Calculated properties

BLYP run on orthorhombic Nb3HfO8 [C222, orthorhombic], on the lattice of Nb3TiO8 finished: D(E) averaged from about 0.4 eV below to about 0.4 eV above E_F = 0.333 states/eV per atom
GLLB-SC run on PbSnI6, sheet, +4.8% biaxial strain in its plane finished: calculated band gap = 2.12 eV
r²SCAN run on orthorhombic Cs2Sn2Br3I3 [Cmmm, orthorhombic], -1.5% uniaxial strain along [100], other dimensions held finished: E(ε) − E(0) = 1.419 meV per atom, stress along the uniaxial loading direction (positive for tension) = -0.711 GPa
GLLB-SC run on orthorhombic HF [Cmc21, orthorhombic] finished: calculated band gap = 14.06 eV
r²SCAN run on monoclinic ZrS2 [P21/c, monoclinic] finished: shortest Zr nearest-neighbor distance = 2.501 Å
PET-OMat-S (machine-learned potential) run on hexagonal In2TeSe [P-6m2, hexagonal] (remark: doubtful: it includes the strain energy of another functional's geometry) finished: formation energy from the elements = -0.41 eV per atom
GGA-PBEsol run on rock-salt ZrN [Fm-3m], +1.5% biaxial strain in the (001) plane finished: cell volume per atom = 12.1 Å^3/atom [experimental value: unstrained ZrN (Fm-3m): volume = 11.99 Å³/atom (diffraction)]
vdW-DF-C09 run on P, freestanding sheet, +1.6% biaxial strain in its plane finished: IP = 5.06 eV
GGA-PBE run on monoclinic CaZn3O4 [Pm, monoclinic] finished: cell volume per atom = 13.6 Å^3/atom
HSE06@PBE run on orthorhombic tridymite (SiO2) [C2221, orthorhombic] finished: calculated E_g (direct) = 7.352 eV [experimental value: SiO2 (P42/mnm): optical gap = 8.75 eV (single crystal, 290 K, optical absorption threshold)]
GGA-PBE run on SiGe [P3m1], -0.5% uniaxial strain along [1-100] finished: frequency of the lowest Γ-point optical mode (negative values denote imaginary frequencies) = 61.42 1/cm
PW91 run on zinc blende AlP [F-43m, cubic], +0.75% shear strain between [110] and [001] finished: hole effective mass m_h* harmonically averaged over directions = 0.345 mₑ, E(ε) − E(0) = 0.224 meV per atom, σ_shear = 0.458 GPa
r2SCAN0 run on AlBSb2 [P-4m2] finished: calculated band gap = 1.34 eV
GGA-PBEsol run on monoclinic MnFe3Co4 [Cm, monoclinic], +1.6% biaxial strain in the (001) plane finished: cell volume per atom = 11.2 Å^3/atom
rigid-ion Morse (force field) run on B3 ZnO finished: cell volume per atom = 11.7 Å^3/atom [experimental value: ZnO (P63mc): volume = 11.90 Å³/atom (298 K, diffraction)]
PET-OMat-S (machine-learned potential) run on trigonal BaMg2Bi2 [P-3m1, trigonal] finished: cell volume per atom = 35.2 Å^3/atom [experimental value: volume = 33.63 Å³/atom (diffraction)]
LAK run on Al3NPSb [P3m1] finished: D(E) averaged from about 0.2 eV below to about 0.2 eV above E_F = 0.179 states/eV per atom
GGA-PBE run on orthorhombic Cs4AgInH8 [Cmmm, orthorhombic] (remark: doubtful) finished: D(E) averaged from about 0.4 eV below to about 0.4 eV above E_F = 0.362 states/eV per atom
LDA run on AgCu3O2 [R-3m] finished: cell volume per atom = 13.1 Å^3/atom
GGA-PBEsol run on tetragonal Ga2AlSb3 [I-4m2, tetragonal] (remark: doubtful: the gap is so narrow that the bands may be crossed or inverted) finished: calculated E_g (direct) = 0.075 eV
r2SCANh run on tetragonal AgScF4 [P4/mmm, tetragonal] finished: calculated E_g (direct) = 4.086 eV
r²SCAN run on rutile IrO2, -3% uniaxial strain along [110] finished: cell volume per atom = 10.4 Å^3/atom [experimental value: unstrained IrO2 (P42/mnm): volume = 10.68 Å³/atom (diffraction)]
PET-OMat-S (machine-learned potential) run on rhombohedral IrCo [R-3m, rhombohedral], +3.6% uniaxial strain along [11-20] finished: E(ε) − E(0) = 17.91 meV per atom, stress along the uniaxial loading direction (positive for tension) = 11.82 GPa
PET-OMat-S (machine-learned potential) run on rhombohedral Y3Sc2Al2N7 [R3m, rhombohedral], -1% biaxial strain in the (0001) plane finished: E(ε) − E(0) = 3.203 meV per atom, average in-plane stress (σ_xx + σ_yy)/2 (tensile > 0) = -4.342 GPa
rVV10 run on trigonal CdSiP2 [P3m1, trigonal] finished: formation energy from the elements = 0.01 eV per atom [experimental value: CdSiP2 (I-42d): formation enthalpy = -108.8 kJ/mol]
GGA-PBEsol run on rhombohedral BaSc2NbO6 [R32, rhombohedral] finished: formation energy from the elements = -2.92 eV per atom
GGA-PBEsol run on Ti4InAlN2 [P-6m2], -2.4% biaxial strain in the (11-20) plane finished: cell volume per atom = 13.0 Å^3/atom
WC run on rhombohedral ScGa2AlO6 [R3, rhombohedral] finished: calculated E_g (direct) = 3.755 eV
GGA-PBE run on rhombohedral GeSi5N8 [R-3m, rhombohedral], at 6 GPa finished: calculated band gap = 2.54 eV
r²SCAN run on zinc blende ZnSe [F-43m, cubic] finished: T_m = 1604 K [experimental value: melting point = 1793 K (maximum melting point)]
GGA-PBE run on tetragonal LaAgV2O6 [P4/mmm, tetragonal] finished: formation energy from the elements = -2.33 eV per atom
GGA-PBEsol run on tetragonal Nb2ZrCN2 [I4/mmm, tetragonal] finished: D(E) averaged from about 0.2 eV below to about 0.2 eV above E_F = 0.410 states/eV per atom, isotropically averaged Drude plasma energy = 7.375 eV, free-carrier plasma energy in the ab plane = 8.373 eV, free-carrier plasma energy in the c direction = 4.791 eV, direction-averaged ρλ = 7.373 10⁻¹⁶ Ω m², ρλ perpendicular to the c-axis = 5.945 10⁻¹⁶ Ω m²